DFT results

Pb4Se2SnTe3 [R3m], under 4 GPa; hybrid DFT (HSE06); calculated band gap: 0.5 eV
MoNO5 [C2/c], under 4 GPa; PET-OMat-S (machine-learned potential); volume: 11 Å³ per atom
LiGaSe2 (lithium gallium selenide) [Ibam]; PET-OMat-S+D3(BJ) (machine-learned potential); bulk modulus: 27 GPa
CO2 [P42/mnm], at 2 GPa; r2SCAN0; calculated smallest direct gap: 10.15 eV
Sc-Ag-Ga-In compound Sc4AgGa2In [R-3m]; MACE-MPA-0 (machine-learned potential); volume: 20 Å³ per atom
SrO2 (strontium oxide) [Pnma]; PET-OMat-S (machine-learned potential); volume: 18 Å³ per atom [observed: SrO2 (I4/mmm): volume 13.76 Å³/atom (diffraction)]
In7NSb6 [R3m]; DFT (r2SCAN); calculated band gap: 0.0 eV
Au-Pb-Ga compound Au2PbGa2 [P6_3/mmc]; hybrid DFT (HSE06); elastic constant C11: 90.61 GPa; elastic constant C12: 62.79 GPa; elastic constant C13: 53.35 GPa; elastic constant C33: 125.8 GPa; elastic constant C44: 20.34 GPa
Sn2BiGaSe2S3 [Cm]; DFT (PBEsol); onset of strong absorption (10 per μm): 1.427 eV; reflectance at 589 nm: 50.36 %; refractive index at 589 nm: 4.602; extinction coefficient at 589 nm: 2.387; refractive index at 193 nm: 1.291; extinction coefficient at 193 nm: 1.949
VPt4 [C2/m]; PET-OMat-S (machine-learned potential); formation energy: -0.4 eV per atom
Sb3Te4 [R-3m], under 3 GPa; r2SCAN+D3(BJ); density of states within about 0.2 eV of the Fermi level: 0.450 states/eV per atom
BaFSbSe2 [P2_1/c]; GW (G0W0 from r2SCAN); calculated band gap: 2.3 eV
L12 Pt3Y [Pm-3m]; SCAN; density of states within about 0.2 eV of the Fermi level: 0.658 states/eV per atom; mean Fermi velocity: 4.384 10⁵ m/s
La-Zn-Mg-In compound La4Zn4Mg3In [Pm]; PET-OMat-S (machine-learned potential); volume: 26 Å³ per atom
C7H6N4O [P-1]; HSE06+D3(BJ); calculated smallest direct gap: 2.921 eV; hole mass (harmonic mean over directions): 4.168 m_e
ordered CaAl1.5Ga2.5 [Pm]; DFT (r2SCAN); density: 4.222 g/cm³; mean distance to the nearest neighbour: 2.660 Å; lattice constant a: 6.072 Å; lattice constant b: 6.084 Å; lattice constant c: 6.153 Å; β of the conventional cell: 118.1 °
Sr2SnO4 (strontium tin oxide) [P4_2/ncm], +3.6% equibiaxial strain in (001); PET-OMAD-S (machine-learned potential); energy relative to the unstrained cell: 17.99 meV/atom; mean in-plane stress, positive in tension: 5.185 GPa
PtReS2Se2 [Cm]; r2SCAN+rVV10; density of states within about 0.2 eV of the Fermi level: 0.614 states/eV per atom
Al6Co2PtRh2Ru [Pmm2]; DFT (r2SCAN); density: 8.484 g/cm³; mean distance to the nearest neighbour: 2.508 Å; lattice constant a: 2.984 Å; lattice constant b: 5.841 Å; lattice constant c: 8.778 Å; mean distance from the Pt site to its 14 nearest neighbours: 2.772 Å
CaMg2S3 (calcium magnesium sulfide) [C2/c]; DFT (PBEsol) (remark: doubtful); mean electron effective mass: 0.44 electron masses
Nb-W compound Nb4W5 [I4/mmm], uniaxial strain ∥ [110]: +3.6%, transverse dimensions constant; hybrid DFT (HSE06); density of states within about 0.2 eV of the Fermi level: 0.522 states/eV per atom; energy relative to the unstrained cell: 21.87 meV/atom; uniaxial stress, positive in tension: 11.38 GPa
TaCr2B4 (tantalum chromium boride) [Immm]; RPA@PBEsol (remark: doubtful: it includes the strain energy of another functional's geometry); formation energy: -0.6 eV per atom
Sr2NCl [R-3m]; HSE06@PBE; calculated smallest direct gap: 3.061 eV
Sr3RuO6 [C2/m], -1.5% uniaxial strain along [100], other dimensions held; DFT (r2SCAN); mean distance to the nearest neighbour: 2.084 Å; shortest distance from Sr to its first shell of neighbours: 2.395 Å; longest distance from Sr to its first shell of neighbours: 2.560 Å